Experimentally, Ag (phase not stated) has a work function of 4.3 eV (vacuum work function). DFT-LDA predicts that silver(10-11) (space group R-3m) (d_slab = 12.3 Å) has a workfunction of 4.88 eV.
DFT-LDA gives a (11-20) film of PdAu (about 8 Å thick ({110} on the underlying cubic axes), with Pt for the outermost Pd) a workfunction of 5.67 eV.
Experiment gives Mo (Im-3m) a work function of 4.39 eV (experimental value from the review of Kawano). DFT (PBEsol) gives body-centered cubic molybdenum(311) (d_slab = 3.8 Å) a workfunction of 4.27 eV.
r²SCAN+rVV10 gives the (110) surface of B2 ScAg (space group Pm-3m) (9.7 Å film) a workfunction of 3.78 eV.